| compound | space group | system | expt. | functional | remark | result |
|---|---|---|---|---|---|---|
| In$_2$SbBi | P4mm, #99 | - | - | revTPSS | doubtful | N(E) within ~0.2 eV of E$_F$ 0.327 states/eV per atom |
| ordered GaP$_{0.5}$Sb$_{0.5}$ | P3m1, #156 | - | - | DFT-LDA | doubtful | N(E) within ~0.2 eV of E$_F$ 0.058 states/eV per atom |
| VN | Fm-3m | - | shear modulus = 159 GPa (isotropic average), Young's modulus = 357 GPa (NaCl type); VN (Fm-3m): C44 = 133 GPa (film, line-focus acoustic microscopy); VN (cubic, Fm-3m): C11 = 530 GPa (epitaxial single-crystal film on MgO(001), 1.2 um thick, SAW velocity directional variation), C12 = 142 GPa (epitaxial single-crystal film on MgO(001), 2.6 um thick, SAW velocity directional variation) | r2SCAN+rVV10 | - | N(E) within ~0.2 eV of E$_F$ 0.810 states/eV per atom; arithmetic mean of the Voigt and Reuss shear moduli 178.8 GPa; Young's modulus (Voigt–Reuss–Hill average) 457.5 GPa; elastic stiffness coefficient c$_{11}$ 681.8 GPa; elastic stiffness coefficient c$_{12}$ 177.1 GPa; elastic stiffness coefficient c$_{44}$ 141.6 GPa |
| LaMgGa | P$\bar{6}$m2, #187 | - | - | GGA-PBEsol | - | N(E) within ~0.2 eV of E$_F$ 0.951 states/eV per atom; mean Fermi velocity ⟨v$_F$⟩ 2.917 10⁵ m/s |
| AgTe | F$\bar{4}$3m, #216 | - | - | PW91 | - | N(E) within ~0.2 eV of E$_F$ 0.893 states/eV per atom; mean Fermi velocity ⟨v$_F$⟩ 5.438 10⁵ m/s |
| L12 AuCu$_3$ | Pm$\bar{3}$m, #221 | +1% [001] uniaxial strain | - | GGA-PBE | - | N(E) within ~0.2 eV of E$_F$ 0.296 states/eV per atom; mean Fermi velocity ⟨v$_F$⟩ 8.432 10⁵ m/s |
| copper | Fm$\bar{3}$m, #225 | (001) in-plane biaxial strain of +2%, no out-of-plane cell relaxation | - | GGA-PBE | - | N(E) within ~0.2 eV of E$_F$ 0.312 states/eV per atom; mean Fermi velocity ⟨v$_F$⟩ 10.77 10⁵ m/s; energy relative to the unstrained structure 7.995 meV atom⁻¹; average of the two in-plane principal stresses (tension taken as positive) 5.212 GPa |
| RuNiGa$_2$ | P4/mmm, #123 | under 6 GPa | - | GGA-PBE | - | N(E) within ~0.2 eV of E$_F$ 0.359 states/eV per atom; mean Fermi velocity ⟨v$_F$⟩ 5.440 10⁵ m/s |